DFT (r2SCAN) gives Ni2ZnAl2 (space group P-3m1, #164) a unit-cell parameter a of 4.000 Å and a cell parameter along the c axis of 4.876 Å.

hybrid DFT (HSE06) gives MgCd2STe2 (space group Imm2, #44) a unit-cell parameter a of 4.437 Å, a b-axis length of 13.38 Å, a cell parameter along the c axis of 6.234 Å, a theoretical density of 4.814 g/cc, an average nearest-neighbor distance of 2.628 Å and a separation of the closest pair of atoms of 2.517 Å.

DFT (r2SCAN) predicts that MnFeB2 (space group Amm2) has a unit-cell parameter a of 2.928 Å, a b-axis length of 2.962 Å and a cell parameter along the c axis of 7.658 Å.

DFT (r2SCAN) predicts that ordered Hg0.5Zn0.5S (space group Pmc2_1, #26) has a unit-cell parameter a of 3.951 Å, a b-axis length of 6.954 Å and a cell parameter along the c axis of 6.565 Å.

DFT (r2SCAN) predicts that Ge_Pb (next to 6 S) in MgPb3S2Se2 (space group R3m, #160) (1 of 12 replaced) has a unit-cell parameter a of 4.136 Å, a cell parameter along the c axis of 41.60 Å, an average distance from the dopant site to its 6 nearest neighbors of 2.937 Å and a per-atom volume change ΔV/V0 of -0.374 %.

DFT (PBEsol) predicts that a (100) film of ZrVSb (roughly 8 angstroms thick, using the ordered phase's crystallographic axes) has a unit-cell parameter a of 3.986 Å, a b-axis length of 14.33 Å, an average nearest-neighbor distance of 2.711 Å and a vertical height h between the lowest and highest atoms of 6.656 Å.

DFT (r2SCAN) gives Sb_Te in copper indium telluride (CuInTe2) (space group I-42d, #122) (1 of 16 replaced) (remark: doubtful: the k-mesh, or the interpolation on it, may be too coarse) a unit-cell parameter a of 6.253 Å and a cell parameter along the c axis of 12.40 Å.

DFT (r2SCAN) predicts that ScNiLiAl (space group Imm2) has a unit-cell parameter a of 4.348 Å, a b-axis length of 4.352 Å, a cell parameter along the c axis of 6.151 Å, a theoretical density of 3.926 g/cc, an average nearest-neighbor distance of 2.662 Å and an average distance d_avg from Li to the 8 nearest atoms of 2.663 Å.

DFT (r2SCAN) gives SrCa8Mg4 (space group I4/mmm, #139) a unit-cell parameter a of 11.96 Å and a cell parameter along the c axis of 6.813 Å.

DFT (r2SCAN) gives Mg substituting for Au in AuIn2 (space group Fm-3m) (1 in 8) a unit-cell parameter a of 6.615 Å, an average distance from the dopant site to its 8 nearest neighbors of 2.940 Å and a per-atom volume change ΔV/V0 of 1.892 %.

DFT (r2SCAN) gives KO3Br (space group R3m, #160) a unit-cell parameter a of 5.957 Å, a cell parameter along the c axis of 8.195 Å, a theoretical density of 3.303 g/cc, an average nearest-neighbor distance of 1.915 Å and a separation of the closest pair of atoms of 1.673 Å. Measurements on it find a = 6.01, c = 8.162 Å (295 K, powder X-ray diffraction) and a density of 3270 kg/m³ (291 K).

DFT (r2SCAN) predicts that P_S in Cu3AsS4 (space group P-43m, #215) (1 of 16 replaced) has a unit-cell parameter a of 5.255 Å, an average distance from the dopant site to its 4 nearest neighbors of 2.240 Å and a per-atom volume change ΔV/V0 of -0.062 %.

DFT (r2SCAN) predicts that Ni_Co in Ru3CoRh2Al6 (space group Cmmm, #65) (1 of 4 replaced) has a unit-cell parameter a of 4.189 Å, a b-axis length of 12.56 Å, a cell parameter along the c axis of 5.915 Å, an average distance from the dopant site to its 8 nearest neighbors of 2.586 Å and a per-atom volume change ΔV/V0 of 0.159 %.

DFT (r2SCAN) gives Mo substituting for Si in Si (space group Ia-3) (1 in 64) a unit-cell parameter a of 6.643 Å, an average distance from the dopant site to its 4 nearest neighbors of 2.475 Å and a per-atom volume change ΔV/V0 of -0.178 %.

DFT (r2SCAN) predicts that Sn_Sc (site 2 of 3) in ordered Sc0.75In0.25N (space group Pmmn, #59) (1 of 12 replaced) has a unit-cell parameter a of 3.216 Å, a b-axis length of 4.533 Å, a cell parameter along the c axis of 12.87 Å, an average distance from the dopant site to its 6 nearest neighbors of 2.240 Å and a per-atom volume change ΔV/V0 of 0.300 %.

DFT (r2SCAN) predicts that Hf substituting for Ti (next to 6 Ga and 6 Ti) in Ti2Ga (space group Cmcm) (12.5% Hf) has a unit-cell parameter a of 3.081 Å, a b-axis length of 14.06 Å, a cell parameter along the c axis of 4.576 Å, an average distance from the dopant site to its 12 nearest neighbors of 2.918 Å and a per-atom volume change ΔV/V0 of 2.684 %.